Sm3InO (Pm-3m) by MACE-MPA-0 (machine-learned potential) => V/N 24 Å³ per atom
Nb3Ru (Pm-3n, cubic) by r²SCAN => cell parameter a 5.141 Å, ρ_calc 9.281 g/cm3, average nearest-neighbor distance 2.647 Å, distance from niobium to the closest atom in its first coordination shell 2.571 Å, maximum distance from Nb to its first-shell neighbors 3.148 Å
Hf2MnRh (P4/mmm, tetragonal) by PET-OMat-S (machine-learned potential) => formation energy from the elements -0.6 eV atom⁻¹
InAl3P3As (P3m1, trigonal) by mBEEF => V/N 22 Å³ per atom
Ge2H6Cl5SeTa (Cmc21, orthorhombic) by r2SCAN+D3(BJ)+SOC => calculated direct band gap 2.742 eV
InVO4 (Cmcm, orthorhombic), +2% biaxial strain parallel to (001) by HSE06 => maximum distance from In to its first-shell neighbors 2.191 Å, perpendicular strain ε_⊥ along the (001) normal -1.523 %
K5AgO2Te (P4/mmm, tetragonal) by PBEsol (remark: doubtful) => average electron effective mass 0.55 mₑ
Hg3S2Te (Cc, monoclinic), P1 ordering by Stillinger-Weber (force field) => polycrystalline shear modulus in the Voigt-Reuss-Hill approximation 18.97 GPa, E_Hill 51.24 GPa, highest phonon frequency at q = 0 for the cell used in the calculation 341.4 cm-1, ΔE relative to the Imm2 configuration 0.679 meV per atom, polycrystalline Poisson's ratio ν (Hill average) 0.351, speed of sound (longitudinal, polycrystalline) 3.224 km/s
ScInTe3 (Cmc21) by evGW0@r2SCAN => calculated band gap 1.7 eV
C12H12Cl4N2Pd (P-1) by vdW-DF3-opt2 (remark: doubtful) => hole effective mass m_h* harmonically averaged over directions 2.699 mₑ
FeCoMn (Pnma), +2% uniaxial strain along [010], other dimensions held by MACE-MPA-0 (machine-learned potential) => strain energy 3.820 meV per atom, uniaxial tensile stress (negative in compression) 5.379 GPa
cubic CsPbBr3 by SevenNet-0 (machine-learned potential) => formation energy from the elements -1.4 eV atom⁻¹
HfV5Cr2 (I4/mmm) by r²SCAN => bulk modulus 186 GPa
MgGeTe2 (P4/mmm) by r²SCAN => C44 27.72 GPa, polycrystalline Poisson's ratio ν (Hill average) 0.219, speed of sound (longitudinal, polycrystalline) 4.335 km/s, polycrystalline shear wave velocity 2.599 km/s, Debye temperature from elastic constants 287.4 K
VMnIrRh (Pmmm) by r²SCAN (remark: doubtful) => bulk modulus 208 GPa
RuBi2 (Fm-3m, cubic) by vdW-DF3-opt1 => D(E) averaged from about 0.2 eV below to about 0.2 eV above E_F 0.717 states/eV per atom, average Fermi velocity 5.543 10⁵ m/s, ΔE relative to C2/m 113.3 meV per atom
NiAs-type NbS (P63/mmc), at 7.5 GPa by r²SCAN => cell parameter a 3.249 Å, c-axis length 6.579 Å, ρ_calc 6.901 g/cm3, average nearest-neighbor distance 2.495 Å, distance from niobium to the closest atom in its first coordination shell 2.495 Å, maximum distance from Nb to its first-shell neighbors 2.495 Å [measured: NbS (NiAs type, P63/mmc) at ambient pressure: a = 3.33, c = 6.39 Å]
ZrMnGaC (P-6m2), on the lattice of TiMnGaC by WC => magnetization M 0.2 μ_B/atom
palladosilicide (Pd2Si) by PBEsol => D(E) averaged from about 0.2 eV below to about 0.2 eV above E_F 0.201 states/eV per atom
SnPSe (Immm, orthorhombic) by PET-OMat-S (machine-learned potential) => lowest q = 0 optical phonon frequency ν_opt (minus sign if imaginary) -54.77 cm-1
SrSnS3 (Cmcm, orthorhombic) by PET-MAD-S 1.6 (machine-learned potential) (remark: without LO-TO splitting) => maximum zone-center phonon frequency (no LO-TO splitting) 344 cm-1
orthorhombic-I HfO2 (Pbca) by r²SCAN => V/N 11 Å³ per atom [measured: volume = 11.04 Å³/atom (diffraction)]
CrSCl (Pmmn, orthorhombic), +1% biaxial strain parallel to (001) by HSE06 => highest spin magnetic moment among all atomic sites 2.844 μB
FeS6F2 (P-1, triclinic), spins antiparallel between neighbouring (001) planes by LDA => magnetization M 0.0 μ_B/atom
Co2AgCu2In (P3m1, trigonal) by r²SCAN => D(E) averaged from about 0.2 eV below to about 0.2 eV above E_F 0.795 states/eV per atom, spin polarization near E_F -59.37 %, highest spin magnetic moment among all atomic sites 1.608 μB
MoRu2Ni (P4/mmm) by HSE06 => V/N 13 Å³ per atom
Ti2MoTe6 (C2/m) by rVV10 (remark: doubtful) => D(E) averaged from about 0.2 eV below to about 0.2 eV above E_F 0.691 states/eV per atom
K2LiSb (Cmcm, orthorhombic) by PBEsol => lowest q = 0 optical phonon frequency ν_opt (minus sign if imaginary) 59.93 cm-1
C6H18N8O6S2 (P-1) by OFR2 (remark: doubtful: it includes the strain energy of another functional's geometry) => formation energy from the elements -0.5 eV atom⁻¹
C2H12N12O4 (C2/c, monoclinic), external pressure of 2 GPa by r2SCAN+D4 => V/N 8 Å³ per atom [measured: C2H12N12O4 (C2/c) at ambient pressure: volume = 9.21 Å³/atom (173 K, diffraction)]
In5AlP2As4 (P4mm, tetragonal), +2% [110] uniaxial strain by r²SCAN => D(E) averaged from about 0.4 eV below to about 0.4 eV above E_F 0.421 states/eV per atom
C18H4Br4N4S4 (P-1, triclinic), external pressure of 2 GPa by HSE06+D3 => cell parameter a 6.121 Å, unit-cell parameter b 7.543 Å, c-axis length 10.29 Å, ρ_calc 2.663 g/cm3, average nearest-neighbor distance 1.382 Å, average distance from the Br site to its first coordination shell 1.867 Å